Simulation summary

anatase titania, uniaxially strained by -2.4% along [001]
functional: PET-MAD-S 1.6 (machine-learned potential)
remark: without LO-TO splitting
top optical phonon: 588 cm⁻¹
lab value: unstrained TiO2 (anatase, I41/amd): highest zone-centre phonon 639 cm⁻¹ (powder, Raman)

AsCuS₂ in P3m1, No. 156
functional: WC
remark: without LO-TO splitting
top optical phonon: 358 cm⁻¹

cuprite-type argentous oxide in Pn3̄m, No. 224, 2 GPa
functional: LDA
remark: without LO-TO splitting
top optical phonon: 623 cm⁻¹
lab value: Ag2O (Pn-3m) at ambient pressure: highest zone-centre phonon 540 cm⁻¹ (powder, 300 K, far-infrared absorption)

LiAgClBr in P4/mmm, No. 123, (100) plane strained biaxially by -1.2%
functional: PBE
remark: without LO-TO splitting
top optical phonon: 160 cm⁻¹

CuPt-ordered InGaSb₂ in R3m, No. 160, (0001) plane strained biaxially by -0.75%
functional: r2SCAN
remark: without LO-TO splitting
top optical phonon: 209 cm⁻¹

Ge₃C in P4̄m2, No. 115
functional: GFN1-xTB (tight binding)
remark: without LO-TO splitting
top optical phonon: 442 cm⁻¹

Al₂B₄N₃P₃ in Amm2, No. 38
functional: PET-OMAD-S+D3(BJ) (machine-learned potential)
remark: without LO-TO splitting
top optical phonon: 1325 cm⁻¹

ZnSnN2 in P3m1
functional: PET-OMAD-S+D3(BJ) (machine-learned potential)
remark: without LO-TO splitting
top optical phonon: 633 cm⁻¹

ZrSn₃S₈ in R3̄m, No. 166
functional: PET-OMat-S (machine-learned potential)
remark: without LO-TO splitting
top optical phonon: 311 cm⁻¹

NiCuAl₂ in P4/mmm, No. 123, (001) plane strained biaxially by +2.4%
functional: PW91
remark: without LO-TO splitting
top optical phonon: 372 cm⁻¹

SnTi₂S₆ in P3̄m1, No. 164
functional: PBE+D3(BJ)
remark: without LO-TO splitting
top optical phonon: 382 cm⁻¹

B2 VRu in Pm-3m
functional: PBEsol
remark: without LO-TO splitting
top optical phonon: 92 cm⁻¹

IrCuAs₂I₂ in P2₁/c, No. 14
functional: LDA
remark: without LO-TO splitting
top optical phonon: 252 cm⁻¹

TaVN₂ in P6̄m2, No. 187, (0001) plane strained biaxially by +1%
functional: PBEsol
remark: without LO-TO splitting
top optical phonon: 641 cm⁻¹

Cd2SnGeO6 in R3
functional: SevenNet-0 (machine-learned potential)
remark: without LO-TO splitting
top optical phonon: 596 cm⁻¹

Al3In in Pm-3m, +0.75% biaxial strain in the (111) plane
functional: LDA
remark: without LO-TO splitting
top optical phonon: 250 cm⁻¹